According to PET-MAD-S 1.6 (machine-learned potential), cubic perovskite SrNbO₃ has a K0 of 180 GPa.
According to MACE-MPA-0 (machine-learned potential), GaAl₅PAs₅ (Cm, No. 8) has a K0 of 83 GPa.
When HAlO2 (Pnma) is measured, the bulk modulus is 145.3 GPa (ultrasonics by Haussühl). According to MACE-MPA-0+D3(BJ) (machine-learned potential), alpha-HAlO₂ has a K0 of 154 GPa.
At the GFN1-xTB (tight binding) level, Cu₄ClI₃ (Cm, No. 8) shows a K0 of 53 GPa.
Experiment gives Fe (Im-3m) a bulk modulus of 165 GPa. At the DFT-PBE level, alpha-Fe shows a K0 of 197 GPa.
As measured, unstrained ZnO (zincite, P63mc) has a bulk modulus of 143.5 GPa (single crystal, 298 K, adiabatic). At the SevenNet-l3i5 (machine-learned potential) level, ZnO (R-3m) (on the lattice of NiO) shows a K0 of 242 GPa.
According to PET-OMat-S (machine-learned potential), In₂GaN₃ (I4/mmm, No. 139) (lattice fixed to that of Sc₂GaN₃) has a K0 of 251 GPa.
According to MACE-MPA-0 (machine-learned potential), LiZn₃SbO₆ (R3̄c, No. 167) has a K0 of 130 GPa.
Measurements on Sn3N4 (Fd-3m) find a bulk modulus of 149 GPa (γ, spinel, equation of state). At the SevenNet-l3i5+D3(BJ) (machine-learned potential) level, gamma-Sn₃N₄ shows a K0 of 165 GPa.
When LiCl (Fm-3m) is measured, the bulk modulus is 32.4 GPa. According to DFT-PBE, rock-salt LiCl (Fm3̄m, No. 225) has a K0 of 33 GPa.
According to PET-OMat-S (machine-learned potential), GaAlAs₂ (P3m1, No. 156) has a K0 of 63 GPa.
According to GFN1-xTB (tight binding), Sn₅Si (P3̄m1, No. 164) has a K0 of 58 GPa.